At the PBE0 level, a neutral S-on-Te antisite (site 1 of 3) in WMo3S2Te6 [Pmm2] (24-atom cell) shows a theoretical widest gap in the density of states around EF of 1.643 eV and a theoretical gap between the highest occupied and lowest unoccupied levels of 1.643 eV.

According to r²SCANh, Hf substituting for Ca (site 2 of 2) in two-layer pseudowollastonite (CaSiO3) [C2/c] (1 in 6) has a theoretical widest gap in the density of states around EF of 4.818 eV, a theoretical gap between the highest occupied and lowest unoccupied levels of 1.033 eV, a total spin moment per cell of 2 Bohr magnetons and a largest local magnetic moment (spin contribution) of 1.006 Bohr magnetons.

According to DFT (LDA), I substituting for Te (site 5 of 7) in MgCd5HgTe7 [P1] (1 in 14) has a theoretical widest gap in the density of states around EF of 0.400 eV and a theoretical gap between the highest occupied and lowest unoccupied levels of 0.000 eV.

According to r²SCAN+rVV10, a sheet of Hf3ZrS2Se6 has a theoretical widest gap in the density of states around EF of 0.967 eV and a theoretical gap between the highest occupied and lowest unoccupied levels of 0.967 eV.

According to DFT-r2SCAN, HfV2O7 [Pa-3] has a theoretical widest gap in the density of states around EF of 3.049 eV and a theoretical gap between the highest occupied and lowest unoccupied levels of 3.049 eV.

According to DFT-HSE06, zinc replacing copper in tetragonal CuAsO4 [I-4, no. 82] (1 in 4) has a theoretical widest gap in the density of states around EF of 2.917 eV, a theoretical gap between the highest occupied and lowest unoccupied levels of 0.763 eV, a total spin moment per cell of 1 Bohr magnetons and a largest local magnetic moment (spin contribution) of 0.159 Bohr magnetons.

At the PBE0 level, a neutral selenium vacancy (site 5 of 8) in monoclinic ordered Hg0.125Zn0.875Se [Pm, no. 6] (32-atom cell) shows a theoretical widest gap in the density of states around EF of 2.301 eV and a theoretical gap between the highest occupied and lowest unoccupied levels of 2.301 eV.

According to DFT-HSE06, neutral antisite selenium on the platinum sublattice in a sheet of manganese platinum selenide MnPt2Se6 (27-atom cell) has a theoretical widest gap in the density of states around EF of 0.876 eV, a theoretical gap between the highest occupied and lowest unoccupied levels of 0.876 eV, a total spin moment per cell of 9 Bohr magnetons and a largest local magnetic moment (spin contribution) of 3.703 Bohr magnetons.

According to HISS+SOC, a neutral O vacancy (site 8 of 8) in BiTeO4 [Cc] (24-atom cell) has a theoretical widest gap in the density of states around EF of 3.202 eV and a theoretical gap between the highest occupied and lowest unoccupied levels of 3.202 eV.

At the DFT-HSE06 level, Li substituting for Ga (site 2 of 3) in Ga7Te10 [R32] (1 in 14) shows a theoretical widest gap in the density of states around EF of 1.650 eV and a theoretical gap between the highest occupied and lowest unoccupied levels of 1.650 eV.

According to B3LYP, nitrogen replacing oxygen (5-fold site) in cubic calcium titanium oxide Ca6TiO8 [Fm-3m, no. 225] (12.5% N) (remark: doubtful: the cells may be in different spin or electronic states, so their differences needn't come from the stated change) has a theoretical widest gap in the density of states around EF of 1.887 eV, a theoretical gap between the highest occupied and lowest unoccupied levels of 1.887 eV and a largest local magnetic moment (spin contribution) of 0.516 Bohr magnetons.

According to r²SCANh, a neutral oxygen vacancy in rhombohedral strontium hafnate [R-3c, no. 167] (30-atom cell) has a theoretical widest gap in the density of states around EF of 2.946 eV and a theoretical gap between the highest occupied and lowest unoccupied levels of 1.810 eV. In the lab, undoped SrHfO3 (cubic perovskite, Pm-3m) shows a band gap of 6.1 eV.

At the r²SCAN+D4 level, a neutral antimony vacancy (site 2 of 2) in monoclinic In2Al5As5Sb2 [Cm, no. 8] (42-atom cell) (remark: doubtful) shows a theoretical widest gap in the density of states around EF of 0.343 eV.

At the DSH level, Ge substituting for N in SiC2N4 [Pn-3m] (1 in 16) (remark: doubtful: the run may have ended in a false, metastable or unconverged electronic or spin state) shows a theoretical widest gap in the density of states around EF of 2.068 eV and a theoretical gap between the highest occupied and lowest unoccupied levels of 0.000 eV.

According to DFT-HSE06, tetragonal beryllium zinc selenide BeZn3Se4 [I-42m, no. 121] has a theoretical widest gap in the density of states around EF of 2.995 eV and a theoretical gap between the highest occupied and lowest unoccupied levels of 2.995 eV.

According to DFT-HSE06, trigonal Al3PSb2 [P3m1, no. 156] has a theoretical widest gap in the density of states around EF of 0.935 eV and a theoretical gap between the highest occupied and lowest unoccupied levels of 0.935 eV.

According to rev-vdW-DF2, monoclinic Ag4CdGe2S7 [Cc, no. 9] has a theoretical widest gap in the density of states around EF of 0.691 eV and a theoretical gap between the highest occupied and lowest unoccupied levels of 0.691 eV.

According to HSE03, Ba2TiSnO6 [Fm-3m] has a theoretical widest gap in the density of states around EF of 4.286 eV and a theoretical gap between the highest occupied and lowest unoccupied levels of 4.286 eV.

According to DFT-HSE06, chalcopyrite silver aluminum sulfide [I-42d, no. 122] has a theoretical widest gap in the density of states around EF of 3.160 eV and a theoretical gap between the highest occupied and lowest unoccupied levels of 3.160 eV. In experiments on it, the band gap is 3.13 eV (chalcopyrite).

At the SCAN0 level, antimony replacing silicon in γ-yttrium disilicate [P21/c, no. 14] (1 in 8) (remark: doubtful) shows a theoretical widest gap in the density of states around EF of 3.099 eV.

At the BLYP level, iridium replacing tin in alpha-tin monosulfide (1 in 16) (remark: doubtful) shows a theoretical widest gap in the density of states around EF of 0.306 eV. Experiment gives undoped SnS (orthorhombic (GeS-type, Pnma)) a band gap of 1.09 eV (single crystal, 300 K, optical absorption).

At the DFT-HSE06 level, titanium replacing indium in rhombohedral ordered In0.25Al0.75P [R3m, no. 160] (1 in 4) shows a theoretical widest gap in the density of states around EF of 1.248 eV, a theoretical gap between the highest occupied and lowest unoccupied levels of 0.000 eV, a total spin moment per cell of 1 Bohr magnetons and a largest local magnetic moment (spin contribution) of 0.789 Bohr magnetons.

At the DFT-PBEsol level, a neutral silver vacancy (11-fold site) in tetragonal silver indium fluoride Ag5InF8 [I-4, no. 82] (28-atom cell) shows a theoretical widest gap in the density of states around EF of 0.259 eV and a theoretical gap between the highest occupied and lowest unoccupied levels of 0.105 eV.

According to DD-r²SCANH, tetragonal barium metatantalate [P4/mmm, no. 123] has a theoretical widest gap in the density of states around EF of 4.294 eV and a theoretical gap between the highest occupied and lowest unoccupied levels of 4.294 eV. When BaTa2O6 (orthorhombic) is measured, the band gap is 4.1 eV.